Calculations on KAsSe2 in Cc, #9 with PBE yield a ΔH_f of -0.6 eV/atom. Calculations on wolframite NiWO4 (on the r2SCAN+U structure) with r2SCAN+U with independent particles and HSE06's gap yield an ε_∞ of 5.19. Calculations on KCu3S2 in C2/m with r2SCAN+D4 yield a lattice constant a of 14.446 Å, a b-axis lattice constant of 3.848 Å, a c lattice constant of 8.181 Å and an angle β between lattice vectors a and c of 113.04 deg. In the lab, it shows a = 14.773, b = 3.946, c = 8.182 Å (single crystal, X-ray diffraction, on the paper's own axes). With revTPSS, we obtain for thiospinel CuV2S4 a computed band-gap energy of 0.0 eV. Measurements on CuV2S4 (Fd-3m) find a band gap of 0 eV (spinel, a metal, no gap). Calculations on K2AgIn3Se6 in C2/c, #15 (on the r2SCAN+rVV10 structure) with r2SCAN with spin-orbit coupling yield a computed band-gap energy of 1.5 eV. With r2SCAN+rVV10, we obtain for K3Nb2AsSe11 in Cc a ΔH_f of -0.9 eV/atom. With r2SCAN+D4, we obtain for rocksalt NaCl in Fm-3m, #225 a volume per atom of 22 Å^3/atom. Experiment gives it a volume of 22.42 Å³/atom (295 K, diffraction). With r2SCAN+D4, we obtain for CsSmCdSe3 in Cmcm, #63 a lattice constant a of 4.319 Å, a b-axis lattice constant of 15.956 Å and a c lattice constant of 11.267 Å. In experiments on it, a = 4.3, b = 15.779, c = 11.201 Å (153 K, diffraction, on the paper's own axes). Calculations on Ir2S3 in Pbcn with BLYP yield a computed lowest direct bandgap of 0.59 eV. Calculations on A15 V3Ir with LAK yield a ΔH_f of -0.6 eV/atom. With BEEF-vdW, we obtain for NbBr5 in P-1, #2 a volume per atom of 37 Å^3/atom. As measured, it has a volume of 30.28 Å³/atom (215 K, diffraction). Calculations on MgNi3C in Pm-3m, #221 with revPBE+D3 yield a lattice constant a of 3.762 Å. As measured, it has a = 3.812 Å (powder). With BEEF-vdW, we obtain for hexagonal close-packed Y a bulk modulus of 42 GPa. Measurements on it find a bulk modulus of 41.17 GPa (single crystal, ultrasonic pulse-echo elastic constants of Smith and Gjevre). With optB88-vdW, we obtain for Mn2O3 in Pbca, #61 a μ_spin(Mn) of 3.24 μB. When it is measured, the ordered moment is 3.1 μB (for Mn, 2 K, neutron powder diffraction). With optB88-vdW, we obtain for Ti2InC in P6_3/mmc, #194 (remark: the same as without the splitting, since it is a metal in optB88-vdW) a maximum phonon frequency at Γ with the non-analytical term correction of 622 cm⁻¹. Calculations on hexagonal close-packed Os with r2SCANh yield a bulk modulus of 450 GPa. Experimentally, it has a bulk modulus of 375 GPa (hcp, 298 K, adiabatic). With vdW-DF2, we obtain for TmAu3 in Pmmn, #59 a volume per atom of 22 Å^3/atom. As measured, TmAu3 (Pmmn) has a volume of 18.83 Å³/atom (diffraction). With LDA, we obtain for KClO4 in Pnma a volume per atom of 14 Å^3/atom. In experiments on it, the volume is 14.80 Å³/atom (120 K, diffraction). Calculations on beta-NbPt3 with HSEsol yield a lattice constant a of 4.845 Å, a b-axis lattice constant of 5.510 Å, a c lattice constant of 9.242 Å and an angle β between lattice vectors a and c of 100.75 deg. When NbPt3 (P21/m) is measured, b = 5.537 Å (on the paper's own axes). Calculations on 2H-WSe2 in P63/mmc with HSE06 yield a lattice constant a of 3.284 Å and a c lattice constant of 15.141 Å. In experiments on it, a = 3.28, c = 12.98 Å (hexagonal). With AM05, we obtain for L12 Cu3Au a ΔH_f of 0.0 eV/atom. When it is measured, the formation enthalpy is -26.8 kJ/mol (L12). With LC-ωPBE, we obtain for tetragonal CsAuCl3 perovskite (on the r2SCAN+rVV10 structure) a computed lowest direct bandgap of 5.17 eV. Calculations on bismuthinite (Bi2S3) in Pnma with HSE06, corrected for spin-orbit coupling yield a computed lowest direct bandgap of 1.60 eV. Experiment gives Bi2S3 (Pnma) a smallest direct gap of 1.7 eV (electrodeposited film). With HSEsol, we obtain for BaZnF4 in Cmc21 (remark: of the electrons alone, at long wavelengths) a refractive index n of 1.53 and a birefringence δ of 0.0318. In experiments on it, the refractive index is 1.5215 (single crystal, greatest principal value, along c axis (A21am setting)).